Calculated properties

With GGA-PBE, we obtain for Nb2ZrSiO8 (Pmm2) (remark: doubtful) a density of electronic states g(E) within roughly 0.4 eV on either side of the Fermi level of 0.448 states/eV per atom. Calculations on monoclinic RbTaO3 (C2/m) (+3.6% uniaxial strain along [010], other dimensions held) with GGA-PBEsol (remark: doubtful) yield a m_h* (harmonic average over directions) of 5.518 mₑ. Calculations on Cd1 La2 O6 Sn1 (P2_1/c, #14) with PBE0@PBE yield a calculated minimum direct band gap of 3.464 eV. Calculations on Ge2 Ir3 La1 (P6/mmm, #191) (+3% uniaxial strain along [1-100]) with GGA-PBEsol yield a lowest ω_opt(Γ) (< 0 if imaginary) of 46.29 cm^-1. With GGA-PBE, we obtain for Ba2TiSnO6 (Amm2) a V/N of 14.2 Å³ per atom. In the lab, AlSb (F-43m) shows a volume of 28.86 Å³/atom (diffraction). With GGA-PBEsol, we obtain for aluminum antimonide a V/N of 29.2 Å³ per atom. Calculations on Cd1 Ni1 Sb3 (I4mm, #107) with rVV10 yield a theoretical density of 6.971 g/cc, a mean nearest-neighbour (NN) spacing of 2.734 angstrom, a lattice parameter along the a axis of 3.905 angstrom, a unit-cell parameter c of 16.76 angstrom and a mean bond length between the Ni site and its 10 nearest neighbours of 3.018 angstrom. Calculations on a two-dimensional structure of nickel iodide with PET-OMat-S (machine-learned potential) yield a lowest ω_opt(Γ) (< 0 if imaginary) of 67.75 cm^-1. Calculations on ordered Hf0.75Ti0.25O2 (P-43m, #215) with GGA-PBEsol (remark: without LO-TO splitting) yield a highest-frequency Γ mode without LO–TO splitting of 731 cm^-1. With r2SCAN meta-GGA, we obtain for SnSiO4 (Cmmm) (-3% biaxial strain in the (001) plane, other dimensions held) a calculated minimum direct band gap of 3.876 eV. With GGA-PBE, we obtain for TiSi3O8 (Immm) (remark: doubtful: it includes the strain energy of another functional's geometry) a formation energy from the elements of -2.61 eV/atom. Calculations on La2NP (R-3m) (-4.5% biaxial strain in the (0001) plane) with r2SCAN meta-GGA yield a density of electronic states g(E) within roughly 0.2 eV on either side of the Fermi level of 0.161 states/eV per atom and a Fermi velocity averaged over the Fermi surface of 3.669 10⁵ m/s. As measured, BaTiO3 (Pm-3m) has a band gap of 3.41 eV (thermal gap from high-temperature equilibrium conductivity (above 600 C), conductivity minimum vs PO2). With GW (G₀W₀@PBE), we obtain for cubic perovskite barium titanate a calculated bandgap energy of 3.03 eV. Calculations on Cu2 Ir2 Mo1 W3 (Pm, #6) (-3% biaxial strain in the (010) plane) with r2SCAN meta-GGA yield a lattice parameter along the a axis of 5.194 angstrom, a length of lattice vector b of 4.538 angstrom, a unit-cell parameter c of 5.341 angstrom, a theoretical density of 17.39 g/cc, a mean nearest-neighbour (NN) spacing of 2.585 angstrom and a shortest Cu nearest-neighbour distance of 2.596 angstrom. With GGA-PBEsol, we obtain for ordered Ga0.25Sc0.75N (P4/mmm, #123) a calculated bandgap energy of 0.21 eV. Calculations on strontium cerate (P3m1, #156) (-1.5% biaxial strain in the (0001) plane) with GGA-PBE yield a V/N of 15.5 Å³ per atom.